Simulation summary

Calculations on tantalum pentoxide (space group Pmmn, orthorhombic) with PBEsol (remark: doubtful) yield a mean nearest-neighbor separation of 1.914 Å and a minimum distance from Ta to its nearest neighbors of 1.881 Å.
With PBEsol, we obtain for Hf$_{5}$CN$_{4}$ (space group R$\bar{3}$m, rhombohedral) (under uniaxial strain of +2% in the [0001] direction) a cell volume per atom of 11.6 Å³/atom.
With MEAM (force field), we obtain for CoAl7 (space group Pmmm) (+1% biaxial strain in the (001) plane) a cell volume per atom of 15.4 Å³/atom.
As measured, CoNi (Fm-3m) has an ordered moment of 1.8 μB (for Co, neutron diffraction). With BLYP, we obtain for CoNi (space group R-3m) a N(E) within ~0.2 eV of E$_{F}$ of 1.051 states/eV per atom, a mean magnitude of the group velocity on the Fermi surface of 3.526 10⁵ m/s, a spin polarization near the Fermi level of -71.40 % and a highest spin magnetic moment among all atomic sites of 1.578 Bohr magnetons.
With PET-OMAD-S+D3(BJ) (machine-learned potential), we obtain for Hf$_{3}$GeO$_{8}$ (space group R$\bar{3}$, rhombohedral) (remark: doubtful) a Voigt–Reuss–Hill shear modulus of 114.1 GPa, a modulus of elasticity (Hill average) of 297.4 GPa, an elastic tensor component C$_{11}$ of 442.5 GPa, an elastic tensor component C$_{12}$ of 179.8 GPa, an elastic tensor component C$_{13}$ of 145.6 GPa and an elastic tensor component C$_{33}$ of 441.6 GPa.
As measured, unstrained InSb (F-43m) has a highest zone-centre phonon of 184.8 cm⁻¹. With r2SCAN, we obtain for wurtzite indium antimonide (under biaxial strain of -1% in the (0001) plane) (remark: without LO-TO splitting) a top zone-centre optical mode of 180 cm⁻¹.
Calculations on AlBN$_{2}$ (space group P3m1, trigonal) with PBE yield a lowest ω$_{opt}$(Γ) (< 0 if imaginary) of 304.7 cm⁻¹ and a relative permittivity ε$_{r}$ (electronic contribution, averaged over directions) of 4.904.
Calculations on ordered Hf$_{0.75}$Zr$_{0.25}$O$_{2}$ (space group Pmm2, orthorhombic) (under biaxial strain of +1.5% in the (010) plane) with PBEsol yield a longest Zr–X distance (X = first-shell neighbor) of 2.081 Å and a strain perpendicular to the (010) plane of -1.176 %.
Calculations on GdGa$_{2}$AlO$_{6}$ (gadolinium gallium aluminum oxide) (space group Cm, monoclinic) with MACE-MPA-0+D3(BJ) (machine-learned potential) (remark: without LO-TO splitting) yield a top zone-centre optical mode of 803 cm⁻¹.
Calculations on Ba$_{2}$PbSnO$_{6}$ (barium lead tin oxide) (space group P4/mmm, tetragonal) ((001) in-plane biaxial strain of +3%, no out-of-plane cell relaxation) with PBE yield an elastic strain energy of 20.98 meV per atom and a direction-averaged in-plane stress σ$_{ip}$ (positive for tension) of 6.819 GPa.
When TiN (Fm-3m) is measured, the bulk modulus is 318 GPa (rock-salt). Calculations on osbornite (titanium nitride) with rVV10 yield a B$_{0}$ of 269 GPa.
With PBEsol, we obtain for Fe$_{2}$BiAsO$_{6}$ (space group R3, rhombohedral) (under biaxial strain of +3% in the (0001) plane) a cell volume per atom of 12.2 Å³/atom.
Calculations on Na$_{2}$PNO$_{6}$ (space group Pm, monoclinic) with PBEsol yield a mean bond length between the Na site and its 12 nearest neighbours of 2.821 Å.
Calculations on ZrPtP$_{2}$Cl$_{2}$ (space group Pm, monoclinic) with PBEsol (remark: doubtful: it includes the strain energy of another functional's geometry) yield a ΔH$_{f}$ of -0.90 eV per atom.
With LDA, we obtain for InAlPSb (space group R3m, rhombohedral) ((0001) in-plane biaxial strain of +2%, no out-of-plane cell relaxation) a N(E) within ~0.2 eV of E$_{F}$ of 0.059 states/eV per atom and a direction-averaged in-plane stress σ$_{ip}$ (positive for tension) of 2.493 GPa.
Calculations on TiTaNbC3 (space group P3m1) with revTPSS yield a N(E) within ~0.4 eV of E$_{F}$ of 0.312 states/eV per atom.